Q: What does r²SCAN+rVV10 give for Ta3MoSeS7 (R3m)?
A: The V/N is 19.5 Å³ per atom.

Task: estimate the r2SCAN result for RhAs (P4/nmm).
Answer: V/N 15.3 Å³ per atom
Experiment gives RhAs (Pnma) a volume of 15.09 Å³/atom (diffraction).

Task: estimate the r²SCAN+rVV10 result for CH6ClNO (Pbcm).
Answer: V/N 9.7 Å³ per atom
In the lab, it shows a volume of 10.24 Å³/atom (100 K, diffraction).

Task: estimate the r2SCAN result for Ni2CoGa (C2/m).
Answer: V/N 11.2 Å³ per atom

Q: What does r2SCAN give for Pd5ZnAl6 (P2/m)?
A: The V/N is 14.3 Å³ per atom.

Q: What does r²SCAN+rVV10 give for In3GaBr6 (Cmc21)?
A: The V/N is 34.9 Å³ per atom.

Q: What does r2SCAN give for Sr2YNpO6 (P21/c)?
A: The V/N is 15.2 Å³ per atom.

Q: What does r²SCAN+rVV10 give for C22H32Na2O16 (P-1)?
A: The V/N is 9.1 Å³ per atom.

Task: estimate the r2SCAN result for MnP2S6 (C2/c).
Answer: V/N 22.7 Å³ per atom

Task: estimate the r2SCAN result for Ca3PtCu (Pmmn).
Answer: V/N 25.7 Å³ per atom

Q: What does r2SCAN give for Y2Fe7 (R-3m)?
A: The V/N is 15.5 Å³ per atom.

Task: estimate the r2SCAN result for VNiRh6 (I4/mmm).
Answer: V/N 13.2 Å³ per atom